Simulation summary

compound	symmetry	case	theory	result	measured
rhombohedral Mg3Hg4Se2Te5	R3m	-	DFT (PBEsol)	volume 32.0 Å^3/atom	-
AuAlSnSe4	I-4	-	PET-MAD-S 1.6 (machine-learned potential)	elastic stiffness constant C44 0.60 GPa; Voigt-Reuss-Hill Poisson ratio ν_VRH 0.427	-
β-arsenic(III) telluride	-	+1.6% uniaxial deformation along [0001]	rev-vdW-DF2	volume 28.3 Å^3/atom	unstrained As2Te3 (C2/m): volume = 28.45 Å³/atom (diffraction)
tetragonal Y2RePt3Si4	P-4m2	-	DFT (PBEsol)	lattice parameter along the a axis 4.150 Å; lattice constant c 9.781 Å; density ρ 10.46 g/cm^3; mean distance to the closest neighbouring atom 2.560 Å	-
cubic Ta7Ir	Im-3m	-	HSE06 hybrid DFT	volume 17.3 Å^3/atom	-
Pb3Si13	R3m	-	vdW-DF	average DOS within approximately ±0.4 eV of the Fermi level 0.135 states/eV per atom	-
Y2VNiO6	R-3	-	MACE-MPA-0 (machine-learned potential)	volume 11.6 Å^3/atom	-
monoclinic Cu2ZnSnSe2Te2	C2	+1.5% uniaxial deformation along [001]	r2SCAN meta-GGA	volume 25.9 Å^3/atom	-
La3CuZn2CdSi2	Amm2	-	r2SCAN meta-GGA	volume 22.3 Å^3/atom	-
monoclinic C6H9BrN2Se2	C2/c	-	HSE06+D3	density ρ 2.341 g/cm^3; mean distance to the closest neighbouring atom 1.280 Å; lattice parameter along the a axis 21.69 Å; b-axis length 7.877 Å; lattice constant c 11.54 Å; conventional unit cell angle β 93.10 °	-
trigonal Pb5MgSe3Te3	P3m1	-	r2SCAN meta-GGA	average electron effective mass 0.23 m_0	-
Ba3RhC3N3	P63/m	-	CHGNet 0.3.0 (machine-learned potential)	volume 21.3 Å^3/atom	-